Calculated properties

r2SCAN+rVV10 predicts that cotunnite-type SnCl2 in Pnma has a mass density of 4.01 g/cm³, an E_compound − E_competing phases of -232 meV/atom and a cohesive energy of 3.25 eV/atom. Experimentally, it has a density of 3.95 g/cm³ (given as specific gravity) and a cohesive energy of 870.6 kJ/mol (standard enthalpy of atomisation at 298 K).
r²SCAN gives LaMgBeH7 in P41 a magnetization M of 0.00 μB/atom.
r²SCAN gives ZrAl4C4 in P-3m1 (NSP calculation) a bulk modulus K of 184 GPa.
r²SCAN gives SrOsO2N in P2/m (remark: the magnetic order is undecided) a largest local moment of 0.21 Bohr magnetons, a saturation magnetisation μ_0M_s of 0.00 T, an abs((N_↑ − N_↓)/(N_↑ + N_↓)) at E_F of 0.0 % and an energy of the lowest non-ferromagnetic order relative to the ferromagnetic state of -3 meV per magnetic atom.
GGA-PBE gives Hf5C4S in P63/mmc a mass density of 11.91 g/cm³, an E_compound − E_competing phases of 15 meV/atom, a cohesive energy of 7.72 eV/atom and a total DOS at the Fermi energy of 0.35 per eV per atom.
r2SCAN+rVV10 predicts that W2Be10C7 in R-3m has a magnetization M of 0.00 μB/atom.
r²SCAN predicts that In4SbP3 in I-42m has an average volume per atom of 27.9 Å^3/atom.
r2SCAN+U predicts that PbNiPdF6 in Pc has a formation energy of -2.05 eV/atom.
r2SCAN+U predicts that Sr2CoTcO5 in Pnma has a mass density of 5.52 g/cm³ and an E_compound − E_competing phases of 55 meV/atom.
r2SCAN+U+rVV10 gives Fe(OH)2 in P21 an average volume per atom of 8.0 Å^3/atom. As measured, Fe(OH)2 (Cmcm) has a volume of 7.45 Å³/atom (diffraction).
r²SCAN gives Ba2Ac3As4 in C2/m a largest local moment of 0.04 Bohr magnetons.
r²SCAN gives MnTiSe2 in P-3m1 a calculated energy band gap of 0.06 eV.